We ran PET-MAD-S 1.6 (machine-learned potential) on Pd2CuSb [P-6m2] (remark: without LO-TO splitting) and found that its top zone-centre optical mode is 214 cm⁻¹.
We ran PET-MAD-S 1.6 (machine-learned potential) on gamma-trigermanium tetranitride ((001)-plane biaxial strain: +0.75%) (remark: without LO-TO splitting) and found that its top zone-centre optical mode is 836 cm⁻¹. In the lab, unstrained Ge3N4 (Fd-3m) shows a highest zone-centre phonon of 856 cm⁻¹ (powder, Raman spectroscopy).